Calculated properties

PET-MAD-S 1.6 (machine-learned potential) gives InAl3Sb4 (Pmm2) a volume of 30.8 Å3/atom.
PET-MAD-S 1.6 (machine-learned potential) predicts that LiVF₆ (C2/m) has a volume of 12.9 Å3/atom.
OFR2 predicts that AgAlO2 (P63/mmc) (+0.75% uniaxial strain along [1-100]) has a volume of 11.0 Å3/atom. Experimentally, unstrained AgAlO2 (P63/mmc) has a volume of 11.09 Å³/atom (diffraction).
GAM gives ordered Cd₀.₄Hg₀.₂Zn₀.₄S (R3m) a volume of 24.6 Å3/atom.
PET-OMat-S (machine-learned potential) gives Ti3N4 (Pnma) a volume of 10.2 Å3/atom.
PET-OMAD-S (machine-learned potential) predicts that SrPdSb (P6₃/mmc) has a volume of 26.6 Å3/atom.
r2SCAN-L gives CsLaSe2 (R-3m) a volume of 36.1 Å3/atom.
r2SCAN meta-GGA predicts that Nb3Rh (Pm-3n) (-0.75% biaxial strain in the (001) plane) has a volume of 16.9 Å3/atom. When unstrained Nb3Rh (Pm-3n) is measured, the volume is 16.73 Å³/atom (diffraction).
r2SCAN+rVV10 predicts that BeMg₃S₄ (I4̄2m) has a volume of 20.2 Å3/atom.
r2SCAN-L gives Ca₂HgGe (Fm3̄m) a volume of 25.3 Å3/atom.
HSE06 hybrid DFT predicts that SrCr₂C₂ (I4/mmm) has a volume of 14.8 Å3/atom.
SevenNet-l3i5 (machine-learned potential) gives MoCu2Au2 (P-3m1) a volume of 15.3 Å3/atom.
sX-LDA predicts that ZrTiPt2Si2 (P-4m2) (-1.5% biaxial strain in the (001) plane) has a volume of 17.0 Å3/atom.
MS1 predicts that MgGa₂TeSe₃ (P1) has a volume of 27.8 Å3/atom.
vdW-DF2 predicts that RbPCl₆ (C2/m) (remark: doubtful: it relaxed to a cell whose proportions differ from the given one's by over 8%) has a volume of 28.8 Å3/atom.
DFT (PBEsol) predicts that ordered Ga₀.₆₂₅Al₀.₃₇₅N (P3m1) has a volume of 11.0 Å3/atom.
r2SCAN meta-GGA gives Ga₄C₃ (R3̄m) (-1.6% isotropic strain within the (0001) plane) a volume of 12.0 Å3/atom.
DFT (PBEsol) predicts that ordered AgAlTe₀.₅S₁.₅ (C2) has a volume of 22.7 Å3/atom.
GFN1-xTB (tight binding) predicts that ordered GaP₀.₇₅Sb₀.₂₅ (Amm2) has a volume of 23.9 Å3/atom.
DFT (PBEsol) predicts that Hf₄AgZn (P4/mmm) has a volume of 19.5 Å3/atom.
SevenNet-0 (machine-learned potential) predicts that CaCuSi₃ (I4mm) has a volume of 16.8 Å3/atom.
DFT-LDA gives potassium hexafluoroarsenate (KAsF₆) (R3̄) a volume of 12.3 Å3/atom. Experiment gives it a volume of 14.17 Å³/atom (291 K, diffraction).
r2SCAN meta-GGA predicts that TaN (Pm-3m) has a volume of 12.6 Å3/atom. When TaN (P6/mmm) is measured, the volume is 11.28 Å³/atom (diffraction).
r2SCAN meta-GGA predicts that B₄NP₂As (Pm) has a volume of 10.6 Å3/atom.
DFT (PBEsol) predicts that SrZnAsF (P4/nmm) has a volume of 18.7 Å3/atom.
HSE06 hybrid DFT gives Ba₂SrMnReO₈ (R3m) a volume of 16.0 Å3/atom.
r2SCAN meta-GGA predicts that thortveitite-type scandium disilicate (-3% isotropic strain within the (100) plane) has a volume of 11.1 Å3/atom. As measured, unstrained Sc2Si2O7 (C2/m) has a volume of 11.47 Å³/atom (diffraction).
SevenNet-l3i5 (machine-learned potential) gives yttrium oxytelluride (Y₂O₂Te) (I4/mmm) (+1.6% uniaxial deformation along [100]) a volume of 19.8 Å3/atom.
r2SCAN+rVV10 gives Ag₄TiTe₄ (I4̄2m) (-4.5% isotropic strain within the (110) plane) a volume of 27.4 Å3/atom.
r2SCAN+rVV10 predicts that TiRhCuGa (F-43m) (-1.2% biaxial strain in the (111) plane) has a volume of 13.5 Å3/atom.
PET-OMat-S (machine-learned potential) gives Pd₂AgGa (P4/mmm) a volume of 15.7 Å3/atom.
HSE06 hybrid DFT gives Sb₂AsSe (C2/m) a volume of 24.9 Å3/atom.